Calculated properties

Measurements on TiCoSb (half-Heusler, MgAgAs type, F-43m) at ambient pressure find a = 5.882 Å (ceramic, 300 K, X-ray powder diffraction with Ge standard). half-Heusler TiCoSb (space group F-43m, No. 216) (pressure: 6 GPa) was studied in r²SCAN, where its cell length a equals 5.783 Å, its calculated density equals 7.849 g cm⁻³, its average nearest-neighbor distance equals 2.504 Å, its distance from antimony to the closest atom in its first coordination shell equals 2.504 Å, its maximum first-shell Sb–neighbour separation r_max equals 2.504 Å and its ΔV/V equals -3.524 %.
Within r2SCAN+D3(BJ), Bi2S3 (space group R-3m) (-0.75% biaxial strain in the (0001) plane) is found to have a lowest optical phonon frequency at Γ (imaginary shown as negative) of 41.89 cm-1.
orthorhombic RuSeTe (space group Pmn21, No. 31) was studied in PBE, where its E_form equals -0.3 eV/atom.
Bi4AsO4I (space group C2/m) was studied in r²SCAN, where its average volume per atom equals 20 Å³/atom.
Within rev-vdW-DF2, orthorhombic CuInSiO4 (space group I212121, No. 24) is found to have a mean density of states in a window of roughly ±0.4 eV centred on EF of 0.504 states/eV per atom.
monoclinic ZrTi3Ge4Si4 (space group C2, No. 5) (uniaxially strained by +1% along [001], zero transverse strain) was studied in PBE, where its mean density of states in a window of roughly ±0.4 eV centred on EF equals 0.381 states/eV per atom, its total energy per atom referenced to zero strain equals 1.612 meV/atom and its uniaxial stress (+ tensile, − compressive) equals 3.044 GPa.
A sheet of Ge2SeTe was studied in r2SCAN+rVV10 (remark: doubtful), where its effective mass of electrons equals 0.61 m₀.
Within r²SCAN, tetragonal LiAu2Sb2 (space group I4/mmm, No. 139) is found to have a theoretical band-gap energy of 0.0 eV.